DFT results

## YAg3B (Pm-3m)
DFT (PBEsol) results
density of states within about 0.2 eV of the Fermi level: 0.397 states/eV per atom
shear modulus (Hill average): 33.78 GPa
Young's modulus (Hill average): 92.21 GPa
elastic constant C11: 220.9 GPa
elastic constant C12: 60.18 GPa
elastic constant C44: 17.20 GPa

## RuCoNiSi6 (P3m1)
PET-OMat-S (machine-learned potential) results
shear modulus (Hill average): 39.58 GPa
Young's modulus (Hill average): 109.2 GPa
elastic constant C11: 194.6 GPa
elastic constant C12: 118.1 GPa
elastic constant C13: 130.2 GPa
elastic constant C33: 222.1 GPa

## GeSnO3 (Pm-3m)
DFT (PBEsol) results
density: 6.166 g/cm³
mean distance to the nearest neighbour: 2.171 Å
lattice constant a: 4.009 Å
mean distance from the Ge site to its 12 nearest neighbours: 2.835 Å

## PbTe (Fm-3m)
DFT (PBEsol) results
volume: 33.4 Å³ per atom
measured: volume = 29.18 Å³/atom (diffraction)

## Mo3ReS8 (Imm2), +1% biaxial strain parallel to (010)
PBE+D3(BJ) results
longest distance from Mo to its first shell of neighbours: 2.443 Å
strain normal to the (010) plane: -0.468 %

## In4Al2P3Sb3 (Cm), +3% equibiaxial strain in (001), other strain components zero
DFT (PBEsol) results
energy relative to the unstrained cell: 19.51 meV/atom
mean in-plane stress, positive in tension: 3.520 GPa

## YSc2Ga2N5 (R3m)
DFT-LDA results
hole mass (harmonic mean over directions): 0.665 m_e

## GeSc2SeTe3 (Imm2), +1.5% uniaxial deformation along [010]
DFT-LDA results
longest distance from Ge to its first shell of neighbours: 3.051 Å
mean transverse strain: -0.155 %

## K2CuFeH6 (P4/mmm)
DFT (PBE) results
magnetic moment: 0.17 μB per atom

## wurtzite GaSb (P63mc)
r2SCAN meta-GGA results
lowest optical phonon at the zone centre (negative if imaginary): 41.43 cm⁻¹

## Sr2CuCoO6 (P4/mmm), +2% uniaxial strain along [100]
DFT (PBEsol) results
lattice constant c: 7.535 Å
density: 5.877 g/cm³
mean distance to the nearest neighbour: 2.030 Å
shortest distance from Cu to its first shell of neighbours: 1.898 Å
longest distance from Cu to its first shell of neighbours: 1.962 Å
mean transverse strain: -0.600 %

## VMoN2 (P-3m1), +1.5% biaxial strain parallel to (0001)
WC results
volume: 9.4 Å³ per atom

## In2AlAs3 (I-4m2)
MACE-MPA-0 (machine-learned potential) results
bulk modulus: 59 GPa

## Pr2Ni2In (P4/mbm)
DFT (PBE) results
lattice constant a: 7.579 Å
lattice constant c: 3.854 Å

## ZrGe3Si2N8 (Pm)
DFT (PBE) results
mean distance from the Zr site to its 4 nearest neighbours: 2.020 Å

## LaYAl2O6 (R32), +0.5% uniaxial deformation along [0001]
SevenNet-l3i5+D3(BJ) (machine-learned potential) results
volume: 10.6 Å³ per atom